- Ga$_2$NP in No. 164: PET-OMat-S (machine-learned potential) volume per atom 13.6 Å3/atom
- low kalsilite (KAlSiO$_4$), -3% biaxial strain in the (11-20) plane: PBEsol volume per atom 13.9 Å3/atom [observed: unstrained KAlSiO4 (P63): volume 14.32 Å³/atom (diffraction)]